Formula & Symmetry & System & Functional & Remark & Cell volume per atom [Å3/atom] & experiment \\
\hline
orthorhombic MgCdZn2O4 & Amm2 & under uniaxial strain of +1.6% in the [010] direction & vdW-DF-cx & - & 13.8 & - \\
monoclinic dipotassium tungstate (K2WO4) & C2/m & +0.8% (001) biaxial strain & GGA-PBEsol & - & 18.4 & unstrained K2WO4 (C2/m): volume = 18.36 Å³/atom (diffraction) \\
trigonal MgZn2Se3 & P3m1 & at a pressure of 2 GPa & GGA-PBE & - & 23.8 & - \\
Ti & P6/mmm & - & GFN1-xTB (tight binding) & - & 18.2 & Ti (P63/mmc): volume = 17.64 Å³/atom (diffraction) \\
In2PAs & P-4m2 & - & r²SCAN+D3(BJ) & - & 26.6 & - \\
In3Ga2AlP6 & Cm & - & PET-OMAD-S (machine-learned potential) & - & 22.7 & - \\
cubic Ca3Ag8 & Im-3m & - & r²SCAN & - & 22.2 & - \\
tetragonal ordered Ta0.5Nb0.5Cl4 & P422 & - & GGA-PBEsol & doubtful & 28.3 & - \\
MgZnO2 & P3m1 & +1.5% uniaxial strain along [0001] & vdW-DF-C09 & - & 12.0 & - \\
trigonal PbSi5C6 & P3m1 & - & GGA-PBE & - & 11.7 & - \\
beta-gallium(III) oxide & - & under uniaxial strain of +1% in the [010] direction & GFN1-xTB (tight binding) & - & 11.2 & unstrained Ga2O3 (C2/m): volume = 10.44 Å³/atom (273 K, diffraction) \\
cubic Fe3GaN & Pm-3m & - & AM05 & doubtful: a missing or small moment may come from starting with too little spin, or none & 10.0 & - \\
tetragonal BaSrHf2O6 & P4/mmm & under uniaxial strain of -1.2% in the [110] direction & GGA-PBEsol & - & 13.9 & - \\
orthorhombic Cu3In3Sb2 & Pmm2 & - & MACE-MPA-0 (machine-learned potential) & - & 22.9 & - \\
orthorhombic Mg5ZnO6 & Amm2 & - & r²SCAN & - & 11.0 & - \\
hexagonal stannic oxide (SnO2) & P63/mmc & - & GGA-PBE & - & 29.8 & SnO2 (P42/mnm): volume = 11.91 Å³/atom (diffraction) \\
cubic manganese metal (Mn) & Im-3m & at a pressure of 6 GPa & MEAM (force field) & - & 12.0 & Mn (I-43m) at ambient pressure: volume = 12.21 Å³/atom (298 K, diffraction) \\
Ta2O5 & Pmmn & -1.5% uniaxial strain along [010] & r²SCAN & - & 13.7 & unstrained Ta2O5 (Pmmm): volume = 12.73 Å³/atom (diffraction) \\
Zn2Sn3O8 & C2/m & at 4.5 GPa & rigid-ion Morse (force field) & - & 11.9 & - \\
infinite-layer CaCoO2 & P4/mmm & under uniaxial strain of -1.6% in the [100] direction & GGA-PBE & - & 11.7 & - \\
trigonal ordered In0.5Al0.5N & P3m1 & - & r²SCAN+rVV10 & - & 12.9 & - \\
Sn2Si5Ge & P3m1 & -0.5% uniaxial strain along [11-20] & GGA-PBE & - & 24.4 & - \\
hexagonal W3Ru3AlSi2 & P-62m & at a pressure of 2 GPa & GGA-PBE & - & 14.4 & - \\
tetradymite-type Sb2SeTe2 & R-3m & +2.25% (0001) biaxial strain & rev-vdW-DF2 & - & 32.5 & unstrained Sb2SeTe2 (R-3m): volume = 30.32 Å³/atom (302 K, diffraction) \\
trigonal tellurium & - & +1% (0001) biaxial strain & r²SCAN & - & 36.5 & unstrained Te (P3221): volume = 33.77 Å³/atom (diffraction) \\
VMo3Ge4Si4 & Imm2 & - & revTPSS & - & 13.9 & - \\
rhombohedral ordered CdSe0.4Te0.6 & R-3m & - & LDA & - & 24.4 & - \\
trigonal NbMoN2 & P3m1 & - & SevenNet-l3i5 (machine-learned potential) & - & 10.7 & - \\
tetragonal NbW & I41/amd & -3% (110) biaxial strain & SevenNet-l3i5 (machine-learned potential) & - & 16.7 & - \\
hexagonal La5AgPb3 & P63/mcm & +0.8% (10-10) biaxial strain & r²SCAN & - & 32.9 & - \\
cubic Li5PO & F-43m & - & PET-OMat-S (machine-learned potential) & - & 14.7 & - \\
PbFCl-type BaFI & - & under uniaxial strain of -0.75% in the [110] direction & PET-MAD-S 1.6 (machine-learned potential) & - & 29.2 & unstrained BaFI (P4/nmm): volume = 28.74 Å³/atom (diffraction) \\